Within HSEsol, trigonal CrNiSe2 in #164 (+1.6% uniaxial strain along [1-100], other dimensions held) is found to have a computed E_gap of 0.00 eV. Within r²SCAN+rVV10, monoclinic HfPtTe4 in #10 is found to have an electronic density of states near the Fermi level (within about 0.2 eV) of 0.267 states/eV per atom. Within PBE+D3(BJ), SbVAs2Cl2 in P3m1 (on the lattice of SbNbAs2Cl2) is found to have an average nearest-neighbour interatomic distance of 2.661 Å and a ⟨dNN⟩ (V site, 6-fold coordination) of 2.524 Å. Within DFT-PBEsol, monoclinic Al4PAs2Sb in #8 is found to have a formation enthalpy of -0.36 eV/atom. Cs2AgInCl6 double perovskite in Fm-3m (-2% uniaxial strain along [111]) was studied in DFT-PBEsol (remark: doubtful), where its relative permittivity εr (electronic contribution, averaged over directions) equals 4.009 and its mean long-wavelength refractive index equals 2.002. Within DFT-PBEsol, a two-dimensional (2D) nanosheet of VSnSe4 (+1% uniaxial strain along a shortest lattice vector) is found to have an in-plane transverse strain of -0.103 %. trigonal ordered ReSe1.5Te0.5 in #156 (at 4 GPa) was studied in LAK, where its electronic density of states near the Fermi level (within about 0.2 eV) equals 0.803 states/eV per atom. HfGe2SiO8 in Pmmm was studied in DFT-PBE (remark: doubtful), where its computed direct band gap equals 1.455 eV. Within DFT (r2SCAN), orthorhombic Cd2SbNbAs4 in #25 is found to have an atomic volume of 28.3 A^3/atom. Within PBE+D3(BJ), monoclinic ReSeTe in #6 is found to have an atomic volume of 22.3 A^3/atom. ZnO (+2% uniaxial strain along [0001], other dimensions held) was studied in DFT-PBE, where its average nearest-neighbour interatomic distance equals 2.015 Å, its minimum distance from Zn to its nearest neighbors equals 2.015 Å and its longest Zn–neighbour distance in the first coordination sphere equals 2.028 Å. CaGa2 in P6/mmm (started as P-3m1) was studied in PET-MAD-S 1.6 (machine-learned potential) (remark: doubtful: it relaxed to a cell whose proportions differ from the given one's by over 8%), where its atomic volume equals 22.7 A^3/atom. hexagonal ZnSnN2 in #187 (+2% uniaxial strain along [1-100]) was studied in DFT-PBEsol, where its energy relative to the unstrained structure equals 2.103 meV per atom and its stress along the uniaxial loading direction (positive for tension) equals 2.647 GPa. Within DFT-PBEsol, tetragonal PtCoNiAl in #99 is found to have an electronic density of states near the Fermi level (within about 0.2 eV) of 0.996 states/eV per atom, a Fermi-surface average of vF of 2.347 10⁵ m/s, a spin polarisation near the Fermi level of -45.38 % and a largest atomic spin magnetic moment of 1.323 Bohr magnetons. rock-salt CrN in Fm-3m was studied in RPBE (remark: not the ground state), where its atomic volume equals 9.2 A^3/atom. Experiment gives it a volume of 8.92 Å³/atom (diffraction). Within PW91, a two-dimensional (2D) nanosheet of GeSSe (remark: doubtful) is found to have an electron affinity of 5.87 eV. monoclinic ordered Mg0.5Hg0.5Se in #6 (+0.5% biaxial strain in the (001) plane) was studied in HSE06@PBE, where its computed E_gap equals 1.33 eV. tetragonal Tl2FBr in #123 was studied in DFT-PBE, where its harmonic average of the effective mass of holes over crystal directions equals 0.313 mₑ. tetragonal PbO in #129 (on the lattice of SnO) was studied in rev-vdW-DF2, where its computed E_gap equals 0.53 eV. Measurements on unstrained PbO (α, P4/nmm) find a band gap of 1.96 eV (direct). orthorhombic Zr2GeSiO8 in #35 was studied in DFT-PBE, where its electron band mass equals 0.83 mₑ. Within DFT-PBE, orthorhombic ordered NiGe0.5Si0.5 in #26 (+1.2% biaxial strain in the (001) plane) is found to have an electronic density of states near the Fermi level (within about 0.2 eV) of 0.293 states/eV per atom. NiTa2O6 in P42/mnm (spins alternating (001) planes) was studied in revTPSS (remark: doubtful: it includes the strain energy of another functional's geometry), where its energy with respect to the ferromagnetically initialized state equals 2.04 meV per Ni atom. Ge2Sb4SeTe7 in Cm (-0.8% uniaxial strain along [010]) was studied in r²SCAN+rVV10, where its longest Te–neighbour distance in the first coordination sphere equals 3.327 Å and its average lateral strain equals 0.279 %. InSbTe3 in P-1 was studied in vdW-DF-cx, where its electronic density of states near the Fermi level (within about 0.4 eV) equals 0.293 states/eV per atom. tetragonal PbZnSTe in #123 (at 1 GPa) was studied in optB88-vdW, where its computed E_gap equals 0.00 eV. WSe3 in P-421m was studied in DFT-PBE, where its electron band mass equals 2.56 mₑ. cubic YRuBi in #216 was studied in SevenNet-0 (machine-learned potential), where its GH equals 25.84 GPa, its Hill-averaged Young's modulus equals 70.33 GPa, its second-order elastic constant C11 equals 128.0 GPa, its second-order elastic constant C12 equals 62.15 GPa, its second-order elastic constant C44 equals 21.96 GPa and its VRH Poisson's ratio equals 0.361. Within MACE-MPA-0 (machine-learned potential), orthorhombic Fe2Pt3Ni3 in #65 (at 10 GPa) is found to have an atomic volume of 12.7 A^3/atom. orthorhombic Cs2Sn2Cl3Br3 in #25 (-2.4% biaxial strain in the (001) plane) was studied in DFT-PBEsol (remark: doubtful: the gap is so narrow that the bands may be crossed or inverted), where its computed E_gap equals 0.08 eV. Experiment gives unstrained CsSnCl1.5Br1.5 (alloy, Pm-3m) a band gap of 2.26 eV (diffuse reflectance). Within SCC-DFTB (tight binding), bcc Ag is found to have an electronic density of states near the Fermi level (within about 0.2 eV) of 0.350 states/eV per atom, a Fermi-surface average of vF of 11.51 10⁵ m/s and an energy relative to the face-centred cubic (fcc) structure of 5.35 meV per atom. trigonal NbTaSTe3 in #156 was studied in r²SCAN+rVV10, where its density equals 7.484 g/cm3, its average nearest-neighbour interatomic distance equals 2.693 Å, its cell parameter a equals 3.590 Å, its c-axis lattice parameter equals 13.69 Å and its ⟨dNN⟩ (Ta site, 6-fold coordination) equals 2.654 Å. orthorhombic TiTaAl6 in #65 (-3% biaxial strain in the (001) plane, other dimensions held) was studied in PET-MAD-S 1.6 (machine-learned potential), where its energy relative to the unstrained structure equals 28.17 meV per atom and its average in-plane stress (σxx + σyy)/2 (tensile > 0) equals -10.58 GPa.